Computed values

Within HSE06, NaMgBO3 (C2/c) is found to have a calculated Eg of 5.7 eV. Within r²SCAN, Rb4AuO4 (I4/m) is found to have a ΔEf of -1.1 eV/atom. Pd6Au3Te (P2_1/m) was studied in r²SCAN, where its γ (most stable face and termination) equals 0.77 J m⁻² and its work function Φ for the most stable facet and termination equals 4.91 eV. Within r²SCAN, Ba2CuSn3 (Fmmm) is found to have a ΔEf of -0.6 eV/atom. MgNi3Si2 (P6_3/mmc) was studied in r²SCAN, where its compression modulus equals 136 GPa. Ba2YInSe5 (021) (Cmc2_1) was studied in r²SCAN (remark: perhaps lowered by a distortion), where its specific surface energy equals 0.5 J m⁻². Within r²SCAN, the (20-21) surface of Pt9Cu3B5 (P-62m) is found to have a specific surface energy of 1.7 J m⁻². Within r²SCAN, Mg6SiO8 (Fm-3m) is found to have a net magnetic moment μ of 0.0 μ_B/atom. Within HSE06, Rb7NbAs4 (Pmn2_1) is found to have a calculated Eg of 1.6 eV. In the lab, it shows a band gap of 1.8 eV. Within r²SCAN, a (010)-oriented surface of ferberite (FeWO4) is found to have a VBM depth below vacuum of 4.5 eV. Within r²SCAN, ZrTaN (P4/nmm) is found to have a ΔEf of -1.3 eV/atom. Within derived from HSE06, and from the study of doping limits (r²SCAN, against HSE06's band edges), ZnHfN2 (P3m1) is found to have an energy span from the hole-doping limit to the electron-doping limit of 1.07 eV.